zincblende ZnS (F-43m)
functional: DFT-PBE
remark: without LO-TO splitting
highest phonon wavenumber at q = 0 (without LO–TO splitting): 267 cm^-1
experiment: highest zone-centre phonon 276.9 cm⁻¹ (inelastic neutron scattering at room temperature)

MgHg3Zn4S8 (Pm)
functional: SevenNet-0 (machine-learned potential)
remark: without LO-TO splitting
highest phonon wavenumber at q = 0 (without LO–TO splitting): 328 cm^-1

InBiPBr, atomically thin sheet, biaxial in-plane strain ε = +2%
functional: MACE-MPA-0 (machine-learned potential)
remark: without LO-TO splitting
highest phonon wavenumber at q = 0 (without LO–TO splitting): 211 cm^-1

NaAlH4 (P42/nmc)
functional: DFT-PBEsol
remark: without LO-TO splitting
highest phonon wavenumber at q = 0 (without LO–TO splitting): 1769 cm^-1
experiment: NaAlH4 (I41/a): highest zone-centre phonon 1762 cm⁻¹ (Raman)

Pb7Si3 (R3m)
functional: SevenNet-l3i5 (machine-learned potential)
remark: without LO-TO splitting
highest phonon wavenumber at q = 0 (without LO–TO splitting): 426 cm^-1

MoS2, atomically thin sheet, uniaxially strained by -1% along a shortest lattice vector
functional: GFN1-xTB (tight binding)
remark: without LO-TO splitting
highest phonon wavenumber at q = 0 (without LO–TO splitting): 412 cm^-1

Cr3NiPb4 (P-3m1)
functional: SevenNet-l3i5 (machine-learned potential)
remark: without LO-TO splitting
highest phonon wavenumber at q = 0 (without LO–TO splitting): 197 cm^-1

ordered PtGe0.5Si0.5 (P2_1)
functional: PET-OMat-S (machine-learned potential)
remark: without LO-TO splitting
highest phonon wavenumber at q = 0 (without LO–TO splitting): 362 cm^-1